* SrBa2P2O6 (space group C2/m, No. 12), on the lattice of Ba2SrB2O6: r2SCAN frequency of the lowest Γ-point optical mode (negative values denote imaginary frequencies) -554.6 cm^-1
* ordered Ga0.75Al0.25P (space group Amm2, No. 38): r2SCAN frequency of the lowest Γ-point optical mode (negative values denote imaginary frequencies) 83.68 cm^-1, isotropic average of the lattice thermal conductivity tensor at 300 K 52.01 W/m·K, Tr(κL)/3 at 300 K with zero isotopic mass variance 53.70 W/m·K
* Ag3Cu (space group P-6m2, No. 187): HSE06 (remark: without LO-TO splitting) ω_max(Γ) 175 cm^-1
* ZnMgNaBO3Br2 (space group R3, No. 146): PBEsol compression modulus 34 GPa
* TlRbS (space group R3m, No. 160): HSE06 computed minimum direct band gap 2.261 eV
* IGZO (space group R3m, No. 160), -2% biaxial strain in the (0001) plane: PBEsol atomic volume 11.4 Å^3/atom
* IrSiS (space group P21/c): GAM heat of formation -0.33 eV/atom
* GaInCu2Te4 (space group I-4, No. 82), at 8 GPa: PBEsol computed band-gap energy 0.68 eV [expt.: GaInCu2Te4 (alloy, I-42d): band gap 1.27 eV (film, optical absorption)]